Calculated properties

Task: estimate the TM result for a sheet of Po3Bi2.
Answer: ionization potential 4.88 eV

Q: What does sX-LDA give for In2Se2TeS (space group C2/m) (2 + 2 superlattice) (remark: doubtful: the gap is so narrow that the bands may be crossed or inverted)?
A: The computed band gap is 0.14 eV.

Task: estimate the MACE-MPA-0 (machine-learned potential) result for MnCu4ZnInGa (space group P4/mmm, No. 123) (1 + 1 superlattice) (remark: doubtful: it relaxed to a cell whose proportions differ from the given one's by over 8%).
Answer: elastic constant C44 63.69 GPa, highest zone-centre vibration of the computed cell 217.9 cm⁻¹, Poisson's ratio (Hill average) 0.383, longitudinal speed of sound in a polycrystal 4.204 km/s, transverse speed of sound in a polycrystal 1.831 km/s and elastic Debye temperature 254.1 K

In the lab, CaCl2 (Pnnm) shows a volume of 28.09 Å³/atom (diffraction).
Task: estimate the DFT-LDA result for CaCl2 (space group P42/mnm).
Answer: volume 26.3 Å³/atom

Q: What does PET-OMAD-S (machine-learned potential) give for RhLiZnGa (space group Pm, No. 6) (1 + 1 superlattice)?
A: The volume is 13.5 Å³/atom.

Q: What does PBEsol+DMFT give for Ba2CrWNi2As4 (space group C222) (2 + 2 superlattice)?
A: The largest lasting moment of a d shell in the paramagnet is 2.759 μB and the largest instantaneous moment of a d shell is 3.216 μB.

Q: What does PET-MAD-S 1.6 (machine-learned potential) give for NbP2 (space group C2/m, No. 12)?
A: The formation energy is -0.76 eV/atom.

Q: What does PBEsol+DMFT give for CrWMn2O8 (space group C2/m, No. 12) (2 + 2 superlattice)?
A: The computed band gap is 1.58 eV.